First-principles data

With r2SCAN, we obtain for NbRhCu4 (space group F-43m) a volume per atom of 12.7 Å³ per atom.
Calculations on L21 ScCu2In with r2SCAN yield a volume per atom of 16.1 Å³ per atom. In the lab, ScCu2In (Fm-3m) shows a volume of 16.09 Å³/atom (diffraction).
Calculations on B2 InLa with PBEsol yield a volume per atom of 29.5 Å³ per atom.
With r2SCAN, we obtain for ordered MgMnSn0.75Ge0.25 (space group #107) a volume per atom of 20.4 Å³ per atom.
With MS-PBEl, we obtain for ordered Cd0.75Mg0.25S0.5Se0.5 (space group #160) a volume per atom of 27.0 Å³ per atom.
Calculations on Hf6VMoSi4 (space group #12) with r2SCAN yield a volume per atom of 17.3 Å³ per atom.
With PBEsol, we obtain for InAl2BP4 (space group #160) (external pressure of 8 GPa) a volume per atom of 17.8 Å³ per atom.
Calculations on BaZrCu (space group #129) with BLYP yield a volume per atom of 29.6 Å³ per atom.
Calculations on LaInO3 (space group P63/mmc) (at 4 GPa) with r2SCAN yield a volume per atom of 15.3 Å³ per atom. Experimentally, LaInO3 (Pnma) at ambient pressure has a volume of 13.97 Å³/atom (295 K, diffraction).
With r²SCAN+D3(BJ), we obtain for hafnium triselenide (HfSe3) (space group #11) ((001) in-plane biaxial strain of -0.5%) a volume per atom of 23.4 Å³ per atom.
With LDA, we obtain for Y2ZrN3 (space group P-3m1) a volume per atom of 13.0 Å³ per atom.
With r²SCAN+SOC, we obtain for SrCuZn2Ga (space group #44) a volume per atom of 19.4 Å³ per atom.
Calculations on α-Zn2V2O7 (space group C2/c) with SevenNet-0 (machine-learned potential) yield a volume per atom of 14.1 Å³ per atom. In the lab, Zn2V2O7 (C2/m) shows a volume of 12.71 Å³/atom (diffraction).
With HISS, we obtain for SrHfAu2 (space group P4/mmm) a volume per atom of 23.3 Å³ per atom.
With PBEsol, we obtain for Mg2Zn2SnWO8 (space group #12) a volume per atom of 11.5 Å³ per atom.
Calculations on AuGaTe2 (space group #122) (ε_[110] = +1.2%, uniaxial) with PBEsol yield a volume per atom of 29.6 Å³ per atom.